Simulation summary

[r2SCAN meta-GGA] (01-15)-oriented Si4BC4P surface (R3m) (remark: may be polar): surface energy = 3.1 J/m2
[HSE06 hybrid DFT] Li5Ag3Be4F16·4H2O (P1): theoretical least direct gap = 4.44 eV, theoretical band gap with spin-orbit coupling = 4.31 eV
[r2SCAN meta-GGA] LaW6N9 (P-62m): density = 11.70 g/cm³, cohesive energy = 6.72 eV/atom, states at Fermi level = 0.136 per eV per atom
[HSE06 hybrid DFT] GeO2 (C2/c): volume = 13 Å³/atom; vs observed: GeO2 (P42/mnm): volume 9.23 Å³/atom (diffraction)
[r2SCAN+rVV10] ZnInGa2As3Te (Pmn21): net moment = 0.0 μB/atom
[r2SCAN meta-GGA] (102)-oriented MgIn2GeN4 surface (I-42m): surface energy = 1.7 J/m2
[HSE06 hybrid DFT] LiVMoO6 (Cm): theoretical least direct gap = 4.21 eV
[GGA-PBEsol] (111)-oriented Zr4Ru7Si2Sb2 surface (Cmm2): surface energy = 1.7 J/m2